Computed values

compound & symmetry & case & measured & functional & remark & result \\
\hline
SnHfS$_4$(110) surface & Imma, No. 74 & film thickness 5.1 Å & - & PBEsol & - & electron affinity 4.89 eV \\
AlPO$_4$ (aluminum orthophosphate) & P2$_1$, No. 4 & (001) surface, film thickness 13.5 Å & bulk AlPO4 (phase not stated): optical gap 8.1 eV & HSE06 & - & calculated energy band gap 6.25 eV \\
Li$_3$As (trilithium arsenide) & Pm$\bar{3}$m, No. 221 & (111) surface, film thickness 4.5 Å & - & PBEsol & - & surface energy 0.45 J/m² \\
α-germanium monotelluride(11$\bar{2}$0) surface & R3m, No. 160 & film thickness 4.2 Å & - & SCAN & - & calculated min. direct gap 0.615 eV \\
TiSi3O8 & Immm & N substituting for O (site 2 of 3), 1 in 24 & - & PW91 & - & total spin moment per cell 1 μB; maximum local spin moment 0.760 μB \\
GaIn$_2$As$_3$ & P3m1, No. 156 & neutral Ga vacancy ($\mathrm{V_{Ga}}$), pure-element reservoirs, 24-atom supercell & - & PBEsol & doubtful & formation energy E$_f$ 2.95 eV \\
NbSe$_2$ (niobium(IV) selenide) & P6$_3$/mmc, No. 194 & 2D sheet, 3-layer stack & - & PBE & - & DOS within ~0.2 eV of E$_F$ 0.857 states/eV per atom \\
Ga$_2$In$_2$Se$_3$Te & P3m1, No. 156 & substitutional Bi impurity at the Te site ($\mathrm{Bi_{Te}}$), substitution level 1/4 & - & SCAN & doubtful & total spin moment per cell 0.266 μB; maximum local spin moment 0.039 μB \\
wurtzite aluminium nitride & - & - & formation enthalpy -318 kJ/mol (298.15 K) & LDA & doubtful: it includes the strain energy of another functional's geometry & E$_{form}$ -1.74 eV atom⁻¹ \\
TiH & Fm-3m & - & - & LDA & - & DOS within ~0.4 eV of E$_F$ 0.894 states/eV per atom \\
ZrHfPb$_2$O$_6$ & P4mm, No. 99 & - & - & PBE & doubtful: it includes the strain energy of another functional's geometry & E$_{mix}$ (ref. PbHfO$_3$ and PbZrO$_3$, both P4mm) 1.441 meV per atom \\
TiZr$_2$HfO$_8$ & Fmm2, No. 42 & substitutional N impurity at the O site ($\mathrm{N_{O}}$) (4-fold site), substitution level 1/16 & - & PBEsol & doubtful: it relaxed to a cell whose proportions differ from the given one's by over 8% & total spin moment per cell 1 μB; maximum local spin moment 0.422 μB \\
Al$_2$PAs & R3m, No. 160 & - & - & HSE06@PBE & - & calculated widest band gap in the vicinity of the Fermi level 2.051 eV; calculated gap between the highest occupied and lowest unoccupied levels 2.051 eV \\
In2TeSe & - & sheet & - & HSE06@PBE & doubtful & electron affinity 3.95 eV \\
La4N3H3 & P2/m & (100) surface, 6.0 Å film & - & PBEsol & - & valence band maximum below the vacuum level 3.95 eV \\
PtTe & R$\bar{3}$m, No. 166 & 2D sheet, layer number N = 1 & - & r²SCAN+rVV10 & - & DOS within ~0.2 eV of E$_F$ 0.543 states/eV per atom \\
ScBiSb2Se6 & - & Mn substituting for Sc in a sheet, 1 in 4 & - & r²SCAN & - & total spin moment per cell 4 μB; maximum local spin moment 3.944 μB \\
Nb$_2$C (niobium subcarbide) & P$\bar{3}$m1, No. 164 & (11$\bar{2}$0) surface, film thickness 7.8 Å & - & PBE & - & work function φ 3.37 eV \\
LiPdAl2 & Fm-3m & Mn substituting for Li, 1 in 8 & - & r²SCAN & - & unit-cell parameter a 6.043 Å; average nearest-neighbor distance at the 8-coordinate dopant site 2.547 Å; per-atom volume change ΔV/V$_0$ -0.732 % \\
NaAgPdH4 & I-4m2 & - & - & PBEsol & - & maximum phonon frequency at Γ (simulation cell) 1840 1/cm \\
W$_2$S$_3$Se & P3m1, No. 156 & substitutional P impurity at the S site ($\mathrm{P_{S}}$) (site 1 of 3), x_P = 16.7% & - & HSE03 & doubtful & total spin moment per cell 0.047 μB; maximum local spin moment 0.028 μB \\
Ga$_3$PSb$_2$(100) surface & Imm2, No. 44 & film thickness 6.2 Å & - & PBEsol & - & surface energy 0.63 J/m² \\
MgSb$_2$ & P2$_1$/m, No. 11 & - & - & PBEsol & - & V/N 25.9 A^3/atom \\
PtAs$_2$ (platinum diarsenide) & P$\bar{3}$m1, No. 164 & - & PtAs2 (Pa-3): formation enthalpy -176 kJ/mol (give or take 0.051, at 298 K, from decomposition pressures by torsion effusion) & PW91 & doubtful: it includes the strain energy of another functional's geometry & E$_{form}$ -0.19 eV atom⁻¹ \\
SnGe$_2$(11$\bar{2}$0) surface & P3m1, No. 156 & d$_{slab}$ = 8.5 Å, hydrogen termination & - & PBE & doubtful: it includes the strain energy of another functional's geometry & surface formation energy with respect to the bulk and H$_2$ molecules 0.378 J/m² \\
MnGe (manganese monogermanide) & P2$_1$3, No. 198 & (001) surface, film thickness 4.8 Å & - & PBE & - & net magnetic moment μ 1.42 μ_B/atom \\
Re$_3$VZr$_2$ & P6$_3$/mmc, No. 194 & - & - & PBE & - & ρ$_{calc}$ 12.67 g/cm^3; mean distance to the closest neighbouring atom 2.766 Å; unit-cell parameter a 5.311 Å; c-axis lattice parameter 8.497 Å; avg. distance from Zr to its 16 NNs 3.125 Å \\
Cu$_3$KS$_2$ & C2/m, No. 12 & - & a = 14.773, b = 3.946, c = 8.182 Å (single crystal, X-ray diffraction, on the paper's own axes) & PBEsol & - & unit-cell parameter a 14.37 Å; b lattice parameter 3.828 Å; c-axis lattice parameter 8.157 Å \\
Al$_2$Ga$_3$P$_5$(010) surface & Cm, No. 8 & film thickness 5.7 Å & - & HSE06@PBE & - & valence band maximum below the vacuum level 5.98 eV \\
In (indium metal) & P6$_3$/mmc, No. 194 & (10$\bar{1}$0) surface, film thickness 8.7 Å & - & PBE & - & DOS within ~0.2 eV of E$_F$ 0.491 states/eV per atom \\
ilmenite-type ZnGeO3 & R-3 & - & - & HSE06@PBE & - & calculated min. direct gap 4.481 eV \\
AlAu(010) surface & P2$_1$/m, No. 11 & film thickness 3.5 Å & - & LDA & doubtful: it includes the strain energy of another functional's geometry & surface energy 1.08 J/m² \\